First-principles data

We ran rev-vdW-DF2 on L12 NbRh3 and found that its polycrystalline shear modulus G is 155 GPa, its orientation-averaged Young's modulus is 390 GPa, its isotropic Poisson ratio ν is 0.256, its second-order elastic constant C11 is 420 GPa, its second-order elastic constant C12 is 189 GPa and its second-order elastic constant C13 is 189 GPa.
When YCu2 (Imma) is calculated with PBE+D3, the unit-cell parameter a is 4.255 Å, the b-axis lattice constant is 6.681 Å and the unit cell dimension c is 7.241 Å. As measured, YCu2 (Imma) has a = 4.308, b = 6.891, c = 7.303 Å (diffraction, on the paper's own axes).
When Fe2BP3O12 (P63/m) is calculated with r2SCAN meta-GGA, the volume per atom is 11.5 Å3/atom. When Fe2BP3O12 (P63/m) is measured, the volume is 11.49 Å³/atom (293 K, diffraction).
When GdPt intermetallic (Pnma) is calculated with BLYP, the unit-cell parameter a is 7.411 Å, the b-axis lattice constant is 4.537 Å and the unit cell dimension c is 5.763 Å. In experiments on GdPt (Pnma), a = 7.164, b = 4.458, c = 5.574 Å (diffraction, on the paper's own axes).
When α-PbAlO(BO3) is calculated with PBEsol, at 300 K with vibrations, on the crystal relaxed again in that, the volume per atom is 11.7 Å3/atom. In experiments on it, the volume is 11.33 Å³/atom (diffraction).
When Ba2V2Te2O11 (P21/m) is calculated with r²SCAN, corrected for spin-orbit coupling, the ΔEf is -2.34 eV per atom.
When AuCl3 (P21/c) is calculated with r2SCAN meta-GGA, the ΔEf is -0.42 eV per atom. Measurements on it find a formation enthalpy of -28.3 kcal/mol (298 K).
We ran PET-MAD (a learned potential that was trained on r²SCAN), at its own relaxed structure and not DFT's on B2 ScAl (Pm-3m) and found that its volume per atom is 19.2 Å3/atom.
When orthorhombic LaScO3 (Pnma) is calculated with BEEF-vdW, the unit-cell parameter a is 5.852 Å, the b-axis lattice constant is 8.167 Å and the unit cell dimension c is 5.717 Å. Measurements on it find a = 5.791, b = 8.095, c = 5.68 Å (diffraction, on the paper's own axes).
When Re2P (Pnma) is calculated with RPBE, the second-order elastic constant C33 is 482 GPa, the second-order elastic constant C44 is 203 GPa and the second-order elastic constant C66 is 172 GPa.
When Ni2NbAl intermetallic (Fm-3m) is calculated with PET-OMATPES (a learned potential that was trained on r²SCAN), at its own relaxed structure and not DFT's, the ΔEf is -0.44 eV per atom.
When potassium niobium sulfide (K4Nb2S11) (Pca21) (r2SCAN+rVV10 optimized structure) is calculated with G₀W₀@r²SCAN, the computed band gap is 2.87 eV.
We ran HSE06 hybrid DFT on L12 FePt3 (Pm-3m) and found that its volume per atom is 14.7 Å3/atom. Measurements on it find a volume of 14.42 Å³/atom (diffraction).
We ran DFT (PBEsol) on Y3Sc2Al3O12 (Ia-3d) and found that its ΔEf is -3.47 eV per atom.
When YMnO3 (P63cm) is calculated with DFT-LDA (remark: in its own antiferromagnetic order), the total magnetic moment per atom is 0.00 μB per atom. Measurements on YMnO3 (hexagonal, P63cm) find a saturation moment per atom of 0.04 μB (in a saturating field, average per Mn over oxygen-deficient strained film on Al2O3 with coexisting ferromagnetic and antiferromagnetic regions, SQUID magnetometry).
When cesium thulium cadmium telluride (CsTmCdTe3) (Cmcm) (r2SCAN+rVV10 optimized structure) is calculated with DD-RSH-CAM (remark: 4f levels left out), the computed Eg^dir is 2.65 eV. When it is measured, the band gap is 2.01 eV (orthorhombic).
We ran revPBE on KEuGeS4 (P21) and found that its unit-cell parameter a is 6.837 Å, its b-axis lattice constant is 6.898 Å, its unit cell dimension c is 9.018 Å and its lattice angle β is 106.49 degrees.
When GdIn3 intermetallic (Pm-3m) is calculated with r²SCAN+rVV10 (remark: in its own antiferromagnetic order), the total magnetic moment per atom is 0.00 μB per atom.
We ran r²SCAN+D4 on YNi2B2C (I4/mmm) and found that its volume per atom is 10.6 Å3/atom.
We ran HSE06+D3 on chalcopyrite CuFeS2 (remark: D3 may have made this false) and found that its Debye characteristic temperature is 307 K. When it is measured, the Debye temperature is 294 K (chalcopyrite).
We ran DFT (PBE) on spinel FeCr2S4 and found that its unit-cell parameter a is 9.897 Å. When it is measured, a = 9.995 Å (spinel).
When SmPd2Al3 (P6/mmm) is calculated with BLYP, the longitudinal velocity of sound is 4.96 km s⁻¹, the vT is 2.67 km s⁻¹ and the Debye characteristic temperature is 334 K.
When orthorhombic BiTaO4 (single point on the r2SCAN geometry) is calculated with LC-ωPBE, the computed Eg^dir is 9.67 eV. In the lab, BiTaO4 (P-1) shows a band gap of 2.77 eV (powder, UV-visible diffuse reflectance).
When lanthanum boride (LaB4) (P4/mbm) is calculated with BLYP, the volume per atom is 11.5 Å3/atom. In the lab, LaB4 (P4/mbm) shows a volume of 11.21 Å³/atom (diffraction).
When ZrCl3 (P63/mcm) is calculated with r²SCAN0 (remark: in its own antiferromagnetic order), the total magnetic moment per atom is 0.00 μB per atom.
When Tl2TeBr6 (P4/mnc) is calculated with r2SCAN meta-GGA, the volume per atom is 33.9 Å3/atom. When it is measured, the volume is 33.10 Å³/atom (diffraction).
When Heusler Mn2VAl (Fm-3m) is calculated with HSEsol, the unit-cell parameter a is 6.149 Å. As measured, it has a = 5.897 Å (L2_1 Heusler, polycrystal, 298 K, annealed, X-ray diffraction).
When delta-YH2 (Fm-3m) is calculated with BEEF-vdW, with its ensemble's spread, the ΔEf is -0.66 eV per atom. In experiments on it, the formation enthalpy is -228 kJ/mol.
When cubic TlMnCl3 is calculated with B3LYP, the polycrystalline shear modulus G is 15.3 GPa, the orientation-averaged Young's modulus is 39.6 GPa, the isotropic Poisson ratio ν is 0.297, the second-order elastic constant C11 is 52.7 GPa, the second-order elastic constant C12 is 22.4 GPa and the second-order elastic constant C13 is 22.4 GPa.
When CsCl-type LuIr is calculated with PBE+D3, the total magnetic moment per atom is 0.00 μB per atom.
We ran LAK on CsTbCdSe3 (Cmcm) and found that its unit-cell parameter a is 4.348 Å, its b-axis lattice constant is 16.147 Å and its unit cell dimension c is 11.337 Å. Experimentally, CsTbCdSe3 (Cmcm) has a = 4.261, b = 15.832, c = 11.11 Å (153 K, diffraction, on the paper's own axes).
When CeNi2Al3 intermetallic (P6/mmm) is calculated with vdW-DF3-opt2, the longitudinal velocity of sound is 5.98 km s⁻¹, the vT is 3.53 km s⁻¹ and the Debye characteristic temperature is 461 K.